{"formula": "GaScAs2", "sg": "#156", "xc": "rSCAN", "computed Eg (direct) [eV]": 1.290}
{"formula": "RbAlO2", "sg": "Fd-3m", "case": "on the lattice of CsAlO2", "xc": "DFT-PBEsol", "lowest q = 0 optical phonon frequency ν_opt (minus sign if imaginary) [cm-1]": -121.4, "average high-frequency dielectric constant": 2.831}
{"formula": "hexagonal BaTiO3", "sg": "P63/mmc", "xc": "rigid-ion Morse (force field)", "atomic volume [A^3/atom]": 13.3, "expt.": "volume 13.21 Å³/atom (296 K, diffraction)"}
{"formula": "Al2InAsSb2", "sg": "#8", "xc": "PET-MAD-S 1.6 (machine-learned potential)", "lowest q = 0 optical phonon frequency ν_opt (minus sign if imaginary) [cm-1]": 51.37}